tetragonal Al4Ru2Ti5Sc in I4mm by DFT-PBEsol => formation enthalpy -0.44 eV per atom
fluorite-type barium fluoride, started as C2/m by optB88-vdW => calculated E_gap 6.60 eV; vs expt.: band gap 10.6 eV (probably a direct gap, at 298 K, by two-photon absorption)
tetragonal In2AgCa3 in P4/mmm by LAK (remark: doubtful) => DOS within ~0.2 eV of EF 0.477 states/eV per atom
monoclinic HfCu2S3 in C2/m by DFT-PBEsol (remark: doubtful) => directional harmonic mean hole mass ⟨1/mh*⟩⁻¹ 0.923 m0